{"formula": "ScAuF4", "sg": "P4/mmm", "xc": "r2SCAN", "volume [Å³/atom]": 13.0}
{"formula": "ScTi₂Zn₆", "sg": "P6/mmm, No. 191", "case": "lattice fixed to that of ScZr₂Zn₆", "xc": "PBEsol", "average DOS within approximately ±0.2 eV of the Fermi level [states/eV per atom]": 0.856}
{"formula": "AgZnAsO4", "sg": "I-4", "xc": "r2SCAN", "formation energy per atom [eV/atom]": -1.22}
{"formula": "Pt₂Cu₅Ni", "sg": "I4/mmm, No. 139", "case": "ε_biax = -2% in the (100) plane", "xc": "EAM (force field)", "volume [Å³/atom]": 11.5}
{"formula": "SrMgAu₂Ge₂", "sg": "P3̄m1, No. 164", "xc": "HSE06", "calculated band gap Eg [eV]": 0.00}
{"formula": "tetragonal scheelite BiVO₄", "xc": "MACE-MPA-0 (machine-learned potential)", "frequency of the lowest Γ-point optical mode (negative values denote imaginary frequencies) [cm-1]": 60.47}
{"formula": "SiGe", "sg": "C2/m, No. 12", "xc": "r2SCAN", "lattice constant a [Å]": 13.01, "cell parameter along the b axis [Å]": 3.926, "c [Å]": 6.792, "density [g/cm³]": 3.917, "average nearest-neighbor distance [Å]": 2.377, "lattice parameter β (conventional cell) [°]": 100.0}
{"formula": "MoCo4Al3", "sg": "P4/mmm", "xc": "r2SCAN", "frequency of the lowest Γ-point optical mode (negative values denote imaginary frequencies) [cm-1]": 180.7}
{"formula": "Sc₃AgGa₂", "sg": "P4/mmm, No. 123", "xc": "HSEsol", "average DOS within approximately ±0.2 eV of the Fermi level [states/eV per atom]": 0.429}
{"formula": "3R-MoSe₂", "case": "under biaxial strain of +2.4% in the (0001) plane, other dimensions fixed", "xc": "r2SCAN+D3(BJ)", "calculated direct band gap [eV]": 1.335, "measured": "unstrained MoSe2 (P63/mmc): smallest direct gap 1.55 eV (single crystal, 300 K, A exciton transition energy, exciton binding not added, piezoreflectance)"}
{"formula": "LiLa₂CuO₂S₂", "sg": "P4̄m2, No. 115", "case": "ε_biax = +0.8% in the (100) plane", "xc": "r2SCAN", "frequency of the lowest Γ-point optical mode (negative values denote imaginary frequencies) [cm-1]": 65.15, "average high-frequency dielectric constant": 5.745, "directionally averaged long-wavelength refractive index": 2.397}
{"formula": "BaAuCd₃", "sg": "I4mm, No. 107", "xc": "r2SCAN", "remark": "without LO-TO splitting", "highest phonon wavenumber at q = 0 (without LO–TO splitting) [cm-1]": 126}
{"formula": "Ag2CdSiSe3Te", "sg": "Cm", "xc": "vdW-DF-cx", "formation energy per atom [eV/atom]": -0.17}
{"formula": "Ca2PtSe", "sg": "R-3m", "xc": "PBEsol", "remark": "doubtful", "average high-frequency dielectric constant": 10.55, "lattice thermal conductivity at room temperature, averaged over x, y and z [W/m·K]": 2.124, "κ_lat ⊥ c at room temperature [W/m·K]": 1.992, "c-axis phonon thermal conductivity κph at room temperature [W/m·K]": 2.388, "average κL at room temperature (isotopically pure) [W/m·K]": 2.141, "directionally averaged long-wavelength refractive index": 3.247}
{"formula": "K3Ta2BiO9", "sg": "P-3m1", "xc": "MACE-MPA-0 (machine-learned potential)", "volume [Å³/atom]": 13.8}
{"formula": "SrSnN₂", "sg": "I4̄2d, No. 122", "case": "lattice fixed to that of CaSnN₂", "xc": "r2SCAN", "remark": "without LO-TO splitting", "highest phonon wavenumber at q = 0 (without LO–TO splitting) [cm-1]": 751}
{"formula": "Sn₂SiC", "sg": "P3m1, No. 156", "case": "under uniaxial strain of -1% in the [0001] direction", "xc": "LDA", "remark": "doubtful", "mean Fermi velocity ⟨vF⟩ [10⁵ m/s]": 3.382}
{"formula": "SnS", "sg": "Pnma", "case": "+2.4% uniaxial strain along [001]", "xc": "PBEsol", "longest S–neighbour distance in the first coordination sphere [Å]": 2.659, "average transverse strain [%]": -0.706}
{"formula": "2H-SnS₂", "sg": "P3̄m1, No. 164", "xc": "BEEF-vdW", "remark": "without LO-TO splitting", "highest phonon wavenumber at q = 0 (without LO–TO splitting) [cm-1]": 330, "measured": "highest zone-centre phonon 339 cm⁻¹ (single crystal, room-temperature far-infrared reflectivity)"}
{"formula": "BTe", "sg": "R3m, No. 160", "xc": "GW (G0W0@r2SCAN)", "calculated band gap Eg [eV]": 2.17}
{"formula": "Ba₃MoO₆", "sg": "C2/m, No. 12", "case": "ε_biax = -1% in the (010) plane", "xc": "r2SCAN", "static relative permittivity": 42.6}
{"formula": "TiCu2Ga", "sg": "Fm-3m", "case": "on the lattice of TiCu2Al", "xc": "PBEsol+DMFT", "calculated band gap Eg [eV]": 0.00}
{"formula": "Li2Tl2STe3", "sg": "C2", "case": "+0.5% biaxial strain in the (001) plane", "xc": "GW (G0W0@r2SCAN)", "calculated direct band gap [eV]": 1.527}
{"formula": "CaYCuGa", "sg": "F-43m", "xc": "HSE06", "frequency of the lowest Γ-point optical mode (negative values denote imaginary frequencies) [cm-1]": 71.62}
{"formula": "Si-III", "case": "under biaxial strain of -2.4% in the (001) plane, other dimensions fixed", "xc": "WC", "E_strain [meV/atom]": 15.14, "⟨σ∥⟩ (tension positive) [GPa]": -5.911}
{"formula": "KLiO", "sg": "I4/mmm, No. 139", "xc": "HSE06", "frequency of the lowest Γ-point optical mode (negative values denote imaginary frequencies) [cm-1]": 64.86}
{"formula": "CdZn₄O₂Te₃", "sg": "R3m, No. 160", "xc": "r2SCAN", "volume [Å³/atom]": 22.4}
{"formula": "Cs4Cu2AuAg", "sg": "Pmm2", "xc": "MACE-MPA-0 (machine-learned potential)", "formation energy per atom [eV/atom]": 0.09}
{"formula": "CsLiSeO4", "sg": "F-43m", "xc": "RPA@r2SCAN", "formation energy per atom [eV/atom]": -1.63}
{"formula": "C15b MgCu₄Sn", "case": "ε_biax = +1% in the (001) plane", "xc": "PBEsol", "volume [Å³/atom]": 14.2}
{"formula": "Hg₄CdS₅", "sg": "R3m, No. 160", "xc": "PBEsol", "stiffness matrix element C44 [GPa]": 13.85, "νH": 0.378, "polycrystalline P-wave velocity [km/s]": 3.403, "polycrystalline shear wave velocity [km/s]": 1.506, "elastic Debye temperature θD [K]": 172.5}
{"formula": "TiCo2In", "sg": "Fm-3m", "xc": "PBEsol", "average DOS within approximately ±0.2 eV of the Fermi level [states/eV per atom]": 0.462, "mean Fermi velocity ⟨vF⟩ [10⁵ m/s]": 3.277, "spin polarisation in the vicinity of the Fermi level [%]": 69.18, "largest single-site spin moment (m_max) [Bohr magnetons]": 0.637}